We ran r2SCAN+D3(BJ) on PdNiTe4 [P2/m] (+2.25% shear strain between [001] and [010]) and found that its minimum optical phonon frequency ω_min at the Γ point (imaginary modes negative) is 71.74 cm-1.

When CuSnBi [No. 216] is calculated with optB88-vdW, the minimum optical phonon frequency ω_min at the Γ point (imaginary modes negative) is 73.66 cm-1.

We ran DFT-PBEsol on Cd5Hg3S8 [No. 156] and found that its minimum optical phonon frequency ω_min at the Γ point (imaginary modes negative) is 16.18 cm-1.

When L10 CoPt is calculated with DFT-PBEsol, the minimum optical phonon frequency ω_min at the Γ point (imaginary modes negative) is 162.7 cm-1.

When TiHfW2N4 [No. 25] is calculated with MACE-MPA-0 (machine-learned potential), the minimum optical phonon frequency ω_min at the Γ point (imaginary modes negative) is 78.43 cm-1.

When Sc2SnSi3O11 [No. 1] is calculated with rVV10, the minimum optical phonon frequency ω_min at the Γ point (imaginary modes negative) is 62.66 cm-1.

When cubic BaFeO3 [Pm-3m] (+2.4% biaxial strain in the (111) plane) is calculated with DFT-HSE06, the minimum optical phonon frequency ω_min at the Γ point (imaginary modes negative) is -87.22 cm-1.

We ran DFT-r2SCAN on Li2AuCu3 [No. 123] and found that its minimum optical phonon frequency ω_min at the Γ point (imaginary modes negative) is 92.47 cm-1.

When K2NiF4-type Rb2ZnF4 is calculated with HSE12, the minimum optical phonon frequency ω_min at the Γ point (imaginary modes negative) is 75.81 cm-1.

When GaAlS2Se [No. 8] (+1% (100) biaxial strain) is calculated with HSE12, the minimum optical phonon frequency ω_min at the Γ point (imaginary modes negative) is 91.11 cm-1.

When Mg2Y2LuIn [No. 164] (-0.75% (0001) biaxial strain) is calculated with PET-OMAD-S (machine-learned potential), the minimum optical phonon frequency ω_min at the Γ point (imaginary modes negative) is 69.48 cm-1.

When MgAl2SeS2Te [No. 1] is calculated with SevenNet-0 (machine-learned potential), the minimum optical phonon frequency ω_min at the Γ point (imaginary modes negative) is 76.10 cm-1.

When MgCdO2 [No. 160] (+2.4% (0001) biaxial strain) is calculated with DFT-r2SCAN, the minimum optical phonon frequency ω_min at the Γ point (imaginary modes negative) is 97.56 cm-1, the κl,avg (300 K) is 22.26 W/mK, the in-plane (⊥ c) lattice thermal conductivity at room temperature is 25.53 W/mK and the average κL at room temperature (isotopically pure) is 23.80 W/mK.

When chalcopyrite MgSiP2 [No. 122] (+3% [100] uniaxial strain) is calculated with DFT-r2SCAN, the minimum optical phonon frequency ω_min at the Γ point (imaginary modes negative) is 135.3 cm-1, the κl,avg (300 K) is 23.76 W/mK, the in-plane (⊥ c) lattice thermal conductivity at room temperature is 24.61 W/mK, the c-axis lattice thermal conductivity at room temperature is 22.06 W/mK and the average κL at room temperature (isotopically pure) is 24.28 W/mK.

When TeO2 [No. 5] is calculated with DFT-r2SCAN (remark: doubtful: it relaxed to a cell whose proportions differ from the given one's by over 8%), the minimum optical phonon frequency ω_min at the Γ point (imaginary modes negative) is 103.7 cm-1, the one-third of the trace of the high-frequency dielectric tensor is 4.491 and the directionally averaged long-wavelength refractive index is 2.119. When TeO2 (alpha, tetragonal paratellurite, P41212) is measured, the electronic permittivity is 5.38 (single crystal, along c, 300 K, FT-IR reflectance). When TeO2 (paratellurite, P41212) is measured, the refractive index is 2.41 (single crystal).

We ran DFT-r2SCAN on Mg2CdSnS4 [R3m] (on the lattice of Mg2CdZnS4) and found that its minimum optical phonon frequency ω_min at the Γ point (imaginary modes negative) is 77.35 cm-1.

When Ti2ZnN [P63/mmc] (-1% biaxial strain in the (0001) plane) is calculated with DFT-HSE06, the minimum optical phonon frequency ω_min at the Γ point (imaginary modes negative) is 86.81 cm-1.

We ran MACE-MPA-0 (machine-learned potential) on Y2MnCo2 [Immm] and found that its minimum optical phonon frequency ω_min at the Γ point (imaginary modes negative) is 102.4 cm-1.

We ran DFT-PBEsol on K2Cd2OSe2 [C2/m] (+3% biaxial strain in the (010) plane) and found that its minimum optical phonon frequency ω_min at the Γ point (imaginary modes negative) is 57.84 cm-1.

When Mg2RuGa3 [No. 166] is calculated with DFT-PBEsol, the minimum optical phonon frequency ω_min at the Γ point (imaginary modes negative) is 52.24 cm-1, the phonon-limited basal-plane resistivity at room temperature is 27.88 uOhm cm, the ρph(300 K) along c is 30.47 uOhm cm, the e-ph coupling constant is 0.411 and the average distance an electron travels between collisions at room temperature is 6.164 nm.

We ran CHGNet 0.3.0 (machine-learned potential) on ScMnAsO [No. 129] (+0.5% (001) biaxial strain) and found that its minimum optical phonon frequency ω_min at the Γ point (imaginary modes negative) is -41.17 cm-1.

We ran DFT (LDA) on 2H graphite (C) (shear strain of +3.6% between the [11-20] and [0001] directions) and found that its minimum optical phonon frequency ω_min at the Γ point (imaginary modes negative) is 43.30 cm-1.

When AlB2P2As [I-4m2] is calculated with SevenNet-l3i5 (machine-learned potential), the minimum optical phonon frequency ω_min at the Γ point (imaginary modes negative) is 152.4 cm-1.

We ran MACE-MPA-0 (machine-learned potential) on PtAg3 [No. 221] and found that its minimum optical phonon frequency ω_min at the Γ point (imaginary modes negative) is 98.49 cm-1.

When InB5P3Sb3 [No. 156] is calculated with DFT-r2SCAN, the minimum optical phonon frequency ω_min at the Γ point (imaginary modes negative) is 25.52 cm-1.

When Cr2Mn3Al [No. 123] (pressurized to 20 GPa) is calculated with DFT-r2SCAN, the minimum optical phonon frequency ω_min at the Γ point (imaginary modes negative) is 162.0 cm-1.

When CdPb2Se3 [No. 164] is calculated with DFT-PBEsol, the minimum optical phonon frequency ω_min at the Γ point (imaginary modes negative) is 50.40 cm-1.

When IrAg7 [No. 225] (+1.5% (001) biaxial strain) is calculated with DFT-r2SCAN, the minimum optical phonon frequency ω_min at the Γ point (imaginary modes negative) is 67.02 cm-1.

When CsNa2RhCl6 [No. 148] is calculated with DFT-r2SCAN, the minimum optical phonon frequency ω_min at the Γ point (imaginary modes negative) is 37.82 cm-1, the one-third of the trace of the high-frequency dielectric tensor is 2.616, the directionally averaged long-wavelength refractive index is 1.618 and the Δn (ne − no) is -0.083.

We ran PET-MAD-S 1.6 (machine-learned potential) on La7In [Fm-3m] and found that its minimum optical phonon frequency ω_min at the Γ point (imaginary modes negative) is -41.51 cm-1.

We ran DFT-r2SCAN on TaNbAl6 [No. 123] (in the unit cell of TaNbW6) and found that its minimum optical phonon frequency ω_min at the Γ point (imaginary modes negative) is -151.4 cm-1.

When SnWS4 [P2/m] is calculated with optB88-vdW, the minimum optical phonon frequency ω_min at the Γ point (imaginary modes negative) is -57.47 cm-1.